How well do first-principles methods describe delafossite PrCuO2?

### Volume
| source | value | notes |
|---|---|---|
| PBE | 17.35 Å³/atom | calculated |
| r2SCAN+rVV10 | 17.52 Å³/atom | calculated |
| r²SCAN | 17.69 Å³/atom | calculated |
| r2SCANh | 17.63 Å³/atom | calculated |
| HSE06 | 17.7 Å³/atom | calculated |
| MACE-MPA-0 (machine-learned potential) | 17.93 Å³/atom | calculated |
| PET-OMat-S (machine-learned potential) | 17.84 Å³/atom | calculated |
| experiment | 17.34 Å³/atom | diffraction |

### Lattice constant a
| source | value | notes |
|---|---|---|
| PBE | 3.746 Å | calculated |
| experiment | 3.75 Å | diffraction |
| experiment | 3.752 Å | delafossite |

### Lattice constant c
| source | value | notes |
|---|---|---|
| PBE | 17.13 Å | calculated |
| experiment | 17.086 Å | powder XRD |